Simulation summary

r2SCAN-L predicts that As₂HfPb₂Zr₃ (P3m1, #156) (at the lattice parameters of HfZr₃Sb₂As₂) has a calculated E_gap of 0.00 eV.
r2SCAN meta-GGA gives B₂S₄Sr (R3̄, #148) an average volume per atom of 22.6 Å^3/atom. Experimentally, it has a volume of 21.93 Å³/atom (diffraction).
SCAN0 predicts that ZnGaF5 (Immm) has a calculated E_g^dir of 7.909 eV.
DFT (PBEsol) gives BaTa2O6 (C2/m) a hole effective mass m_h* harmonically averaged over directions of 1.249 m0.
MACE-MPA-0 (machine-learned potential) predicts that CuK₂LiO₄Pb (Cm, #8) (remark: without LO-TO splitting) has an ω_max(Γ) of 522 cm⁻¹.
TASK predicts that CoPd₅ (R32, #155) (-3% (0001) biaxial strain, out-of-plane dimension fixed) has a calculated E_gap of 0.00 eV.
DFT-LDA predicts that Ag₅Cr (C2/m, #12) has a DOS within ~0.4 eV of E_F of 0.416 states/eV per atom and a max. atomic spin moment m_s of 3.645 Bohr magnetons.
r2SCAN meta-GGA gives Ge₂NiPdPt₂ (P3m1, #156) a lattice constant a of 4.009 angstrom, a c of 6.500 angstrom, a D_calc of 12.86 g cm⁻³, a mean nearest-neighbour (NN) spacing of 2.453 angstrom, a distance from nickel to the closest atom in its first coordination shell of 2.387 angstrom and a maximum first-shell Ni–neighbour separation r_max of 2.768 angstrom.
TM predicts that SeV (P6₃/mmc, #194) (ε = +2.4% along [11̄00], all other strain components zero) (remark: not the ground state) has a net spin moment of 1.41 μB per atom.
DFT (PBEsol) gives C₄Fe₃Mn (Pmm2, #25) (at the lattice parameters of MnFe₃B₄) (remark: doubtful: a control may not isolate what it is meant to, or may not be quite as described) a DOS within ~0.2 eV of E_F of 0.601 states/eV per atom, a spin polarisation in the vicinity of the Fermi level of -30.28 %, a max. atomic spin moment m_s of 1.830 Bohr magnetons, a magnetocrystalline anisotropy energy (positive for an easy axis) of 0.026 meV atom⁻¹, a volumetric magnetocrystalline anisotropy K_mc (positive for easy axis, negative for easy plane) of 0.531 MJ/m³ and an orbital moment of the most magnetic element of -0.011 Bohr magnetons.
PET-OMat-S (machine-learned potential) gives Al₅PdTb (P4/mmm, #123) a formation energy per atom of -0.52 eV atom⁻¹.
r2SCAN meta-GGA gives C₂CaCoCr (I4̄m2, #119) (parallel spin alignment) (remark: doubtful) an average volume per atom of 12.3 Å^3/atom.